TiO2-II (Pbcn), +0.8% uniaxial strain along [001]
functional: Buckingham (force field)
cell volume per atom: 10.0 Å^3/atom
experiment: unstrained TiO2 (P42/mnm): volume = 10.41 Å³/atom (diffraction)

NiLa₂S₄ (I4/mmm), under uniaxial strain of -3% in the [001] direction
functional: r²SCAN
magnetic moment: 0.16 Bohr magnetons per atom

AsTaO₄ (Cmcm)
functional: HSE
calculated direct band gap: 2.908 eV

AlScY₂N₄ (P2/m)
functional: GGA-PBEsol
remark: without LO-TO splitting
highest-frequency Γ mode without LO–TO splitting: 638 cm-1

Ag3PS4 (Pmn21), +3.6% biaxial strain in the (001) plane
functional: SevenNet-0 (machine-learned potential)
cell volume per atom: 22.5 Å^3/atom
experiment: unstrained Ag3PS4 (Pmn21): volume = 21.32 Å³/atom (diffraction)

CoSeO₄F (C2/c)
functional: PBE+U
cell volume per atom: 13.1 Å^3/atom

NiLaSi (I4₁md)
functional: MACE-MPA-0 (machine-learned potential)
cell volume per atom: 20.5 Å^3/atom

Ga₂AlYN₄ (I4̄)
functional: r²SCAN
a: 4.692 Å
c: 9.172 Å
density: 5.121 g/cm^3
average nearest-neighbor distance: 1.970 Å
shortest N–X distance (X in the first shell): 1.916 Å
maximum distance from N to its first-shell neighbors: 2.217 Å

Au₂CoRh (C2/m), in the RhCoPt₂ lattice
functional: GGA-PBEsol
magnetic moment: 0.58 Bohr magnetons per atom

ZrPtGe (F-43m)
functional: GW (G₀W₀@PBE)
calculated direct band gap: 2.433 eV

Cd₂AsI (P3m1), in the Hg₂AsI lattice
functional: GGA-PBEsol
DOS near E_F (about ±0.2 eV): 0.183 states/eV per atom
Fermi-surface average of v_F: 4.868 10⁵ m/s

Cd₃PbTe₄ (R3m)
functional: GGA-PBEsol
orientationally averaged effective hole mass (harmonic average): 0.543 mₑ

PbZrO₃ (lead zirconate) (Amm2), under biaxial strain of -0.8% in the (010) plane
functional: LDA
electron effective mass: 0.32 mₑ

Al₂GaBP₄ (Cm)
functional: SevenNet-l3i5 (machine-learned potential)
cell volume per atom: 18.0 Å^3/atom

BiSc₂SbSe₄Te₂, two-dimensional (2D) nanosheet, +2% equibiaxial in-plane strain
functional: HSE
remark: doubtful
CBM depth below vacuum: 3.37 eV

Zn₃MgS₂Se₂ (P3m1)
functional: PET-MAD-S 1.6 (machine-learned potential)
minimum optical phonon frequency ω_min at the Γ point (imaginary modes negative): 46.41 cm-1

Co₆RuFeSi₈ (R3)
functional: SevenNet-l3i5 (machine-learned potential)
E_f: -0.59 eV atom⁻¹

Tl₂CO₃ (thallium carbonate) (C2/m), under biaxial strain of +1.5% in the (010) plane
functional: SevenNet-0 (machine-learned potential)
remark: doubtful: it relaxed to a cell whose proportions differ from the given one's by over 8%
cell volume per atom: 19.0 Å^3/atom

AlCr₄CuTe₈ (F4̄3m), uniaxial [110] strain of +2.4%, laterally clamped
functional: GGA-PBE
magnetic moment: 0.86 Bohr magnetons per atom

W₂NbTaAs₈ (Cm), under biaxial strain of -3% in the (100) plane
functional: PET-MAD-S 1.6 (machine-learned potential)
cell volume per atom: 17.0 Å^3/atom

SnSiGe2 (R3m), +1.6% uniaxial strain along [0001]
functional: GGA-PBE
a: 4.161 Å
c: 20.86 Å
density: 4.651 g/cm^3
average nearest-neighbor distance: 2.502 Å
shortest Ge–X distance (X in the first shell): 2.434 Å
maximum distance from Ge to its first-shell neighbors: 2.716 Å

Nb₇HfC₂N₆ (Pmm2), at 5 GPa
functional: PET-MAD-S 1.6 (machine-learned potential)
cell volume per atom: 10.8 Å^3/atom

AlInPAs (R3m), +2% (0001) biaxial strain, out-of-plane dimension fixed
functional: PET-OMAD-S+D3(BJ) (machine-learned potential)
remark: without LO-TO splitting
highest-frequency Γ mode without LO–TO splitting: 366 cm-1

Mn3Ni (Pm-3m)
functional: GGA-PBEsol
remark: doubtful
minimum optical phonon frequency ω_min at the Γ point (imaginary modes negative): 60.30 cm-1

In₃CuCo (P3m1), under biaxial strain of -1% in the (112̄0) plane
functional: GGA-PBE
a: 4.462 Å
c: 5.339 Å
density: 8.343 g/cm^3
average nearest-neighbor distance: 2.638 Å
shortest In–X distance (X in the first shell): 2.629 Å
maximum distance from In to its first-shell neighbors: 3.360 Å

Ta3NbC4 (C2/m)
functional: LDA
cell volume per atom: 10.8 Å^3/atom

AlGaInSb₃ (Imm2)
functional: GGA-PBEsol
a: 4.430 Å
b-axis lattice constant: 4.437 Å
c: 18.78 Å
density: 5.190 g/cm^3
average nearest-neighbor distance: 2.692 Å
shortest Ga–X distance (X in the first shell): 2.666 Å

CoMnSr₂O₆ (P4/mmm)
functional: GGA-PBE
cell volume per atom: 11.3 Å^3/atom

CdSnAsBi (R3m)
functional: PET-OMAD-S (machine-learned potential)
polycrystalline shear modulus in the Voigt-Reuss-Hill approximation: 11.93 GPa
VRH-averaged elastic modulus E: 32.42 GPa
elastic tensor component C11: 73.59 GPa
elastic tensor component C12: 37.12 GPa
elastic tensor component C13: 19.56 GPa
elastic tensor component C33: 54.42 GPa

BiTeCl (P63mc)
functional: revPBE+D3(BJ)
remark: without LO-TO splitting
highest-frequency Γ mode without LO–TO splitting: 205 cm-1

Cr4GaAlC2 (P-6m2), +1% biaxial strain in the (0001) plane
functional: WC
DOS near E_F (about ±0.2 eV): 0.880 states/eV per atom

Ta₂Mn₂O₇ (Fd3̄m), ferromagnetic (001) planes stacked antiferromagnetically
functional: PBEsol+U
cell volume per atom: 12.2 Å^3/atom